First-principles data

| Crystal | Space group | System | Functional | Remark | Calculated electronic band gap [eV] | experiment |
|---|---|---|---|---|---|---|
| Cs₃NbO₄ | Imm2 | - | M06-HF | - | 10.7 | - |
| Pb₃Si₂C₃ | Fmm2 | - | TM | - | 0.0 | - |
| Cd₄Hg₂S₃Te₂Se | Cm | - | PBEsol | - | 0.0 | - |
| MnCo₄ | I4/m | - | HISS | doubtful: it relaxed to a cell whose proportions differ from the given one's by over 8% | 0.0 | - |
| Ba₃Ca₃Bi₂SbH₃ | R32 | under an applied pressure of 2 GPa | HSE03 | - | 1.0 | - |
| LiCu2AsS4 | I-42m | - | r2SCAN+SOC | - | 0.8 | - |
| Y₂AgP₂O | C2/m | - | HSE06 | - | 0.3 | - |
| HfSe₂Br₂ | C2/m | - | evGW@r2SCAN | doubtful: the step to a band edge, which was taken from another method's bands, may not hold here | 3.2 | - |
| Cr3Si-type V₃Pt | - | -0.75% uniaxial strain parallel to [110] | HISS | - | 0.0 | unstrained V3Pt (A15, Pm-3n): band gap 0 eV (a metal, no gap) |
| Mn2Fe2HfZrSi4 | C222 | - | WC | - | 0.0 | - |
| ZrNi2As2 | I4/mmm | - | PBEsol+DMFT | - | 0.0 | - |
| H₂ScBr₅ | P1 | - | DD-r2SCANH | - | 5.2 | - |
| CsKF₂ | R-3m | lattice parameters set to RbKF₂ values | PBEsol+D3(BJ) | - | 6.0 | - |
| La₃SbBiAs | C2/c | - | WC | - | 0.0 | - |
| MgCu2Cd | Fm-3m | - | MS2 | - | 0.0 | - |
| RbLiGa₂S₄ | I-4 | (100) plane strained biaxially by +3% | HSE06 | - | 3.4 | - |
| La₄SnSe₃ | I4/mmm | -0.8% uniaxial strain parallel to [100] | HSE06 | - | 0.0 | - |
| LaNbO₄ | C2/m | - | HSE06 | - | 4.7 | LaNbO4 (C2/c): optical gap 4.35 eV (from a fit that allows for excitons, at an unstated temperature, by diffuse reflectance, on a powder) |
| ZrTi₂W | P4/mmm | - | r2SCAN | - | 0.0 | - |
| Ge2SSe2Te | P3m1 | on the lattice of Pt2SSe2Te | HSEsol | - | 0.0 | - |
| GaAl₃BP₅ | R3m | (0001) plane strained biaxially by -2% | PBEsol | - | 0.8 | - |
| Ta₂RhAl₃ | P6₃/mmc | - | HSE06 | - | 0.0 | - |
| CaMg2NAs | P4/mmm | - | PBEsol | - | 0.0 | - |
| TiPt₅P | P4/mmm | - | HISS | - | 0.0 | - |